We ran r2SCAN+D3(BJ) on HfZrS4 (P2/m) (-1% uniaxial strain along [010]) (remark: without LO-TO splitting) and found that its highest phonon wavenumber at q = 0 (without LO–TO splitting) is 349 1/cm.

When TaCu$_{2}$In (Fm$\bar{3}$m) (+3% biaxial strain in (110), no Poisson relaxation) is calculated with GGA-PBEsol (remark: without LO-TO splitting), the highest phonon wavenumber at q = 0 (without LO–TO splitting) is 170 1/cm.

When IrCu$_{2}$Al (F$\bar{4}$3m) is calculated with LDA (remark: without LO-TO splitting), the highest phonon wavenumber at q = 0 (without LO–TO splitting) is 318 1/cm.

When tin(II) bromide (SnBr$_{2}$) (C2/m) (uniaxially strained by +0.75% along [100]) is calculated with rVV10 (remark: without LO-TO splitting), the highest phonon wavenumber at q = 0 (without LO–TO splitting) is 152 1/cm.

When Y$_{10}$CuAu (I4/mmm) (same cell size and shape as La$_{10}$CuAu) is calculated with r²SCAN (remark: without LO-TO splitting), the highest phonon wavenumber at q = 0 (without LO–TO splitting) is 143 1/cm.

We ran rVV10 on 3R-MoS2 (R3m) (remark: without LO-TO splitting) and found that its highest phonon wavenumber at q = 0 (without LO–TO splitting) is 441 1/cm. When MoS2 (P63/mmc) is measured, the highest zone-centre phonon is 470 cm⁻¹ (300 K, infrared reflectivity).

When ZrAgGa$_{2}$ (P4/mmm) (ε$_{biax}$ = +3% in the (001) plane) is calculated with SOGGA (remark: without LO-TO splitting), the highest phonon wavenumber at q = 0 (without LO–TO splitting) is 220 1/cm.

When PdCuO$_{2}$ (R$\bar{3}$m) is calculated with HSE06 (remark: without LO-TO splitting), the highest phonon wavenumber at q = 0 (without LO–TO splitting) is 606 1/cm.

When Fr$_{2}$CdTe$_{2}$ (Ibam) is calculated with GGA-PBEsol (remark: without LO-TO splitting), the highest phonon wavenumber at q = 0 (without LO–TO splitting) is 153 1/cm.

When CsGeSbCl$_{6}$ (P312) is calculated with r²SCAN (remark: without LO-TO splitting), the highest phonon wavenumber at q = 0 (without LO–TO splitting) is 245 1/cm.

When Zn$_{3}$Se$_{2}$Te (Imm2) is calculated with r²SCAN (remark: without LO-TO splitting), the highest phonon wavenumber at q = 0 (without LO–TO splitting) is 216 1/cm.

We ran r²SCAN on CaBi2 (P21/m) (on the lattice of CaSb2) (remark: doubtful: a control may not isolate what it is meant to, or may not be quite as described; without LO-TO splitting) and found that its highest phonon wavenumber at q = 0 (without LO–TO splitting) is 189 1/cm.

When Ti$_{2}$W$_{4}$CN$_{5}$ (P3m1) is calculated with PET-OMat-S (machine-learned potential) (remark: without LO-TO splitting), the highest phonon wavenumber at q = 0 (without LO–TO splitting) is 706 1/cm.

We ran HSE06 on BaCu$_{2}$Al (R$\bar{3}$m) (remark: without LO-TO splitting) and found that its highest phonon wavenumber at q = 0 (without LO–TO splitting) is 291 1/cm.

When HfAgZn$_{4}$ (P4/mmm) is calculated with GGA-PBEsol (remark: without LO-TO splitting), the highest phonon wavenumber at q = 0 (without LO–TO splitting) is 186 1/cm.

We ran LDA on NaLi$_{2}$LaP$_{2}$ (P$\bar{3}$m1) (remark: without LO-TO splitting) and found that its highest phonon wavenumber at q = 0 (without LO–TO splitting) is 411 1/cm.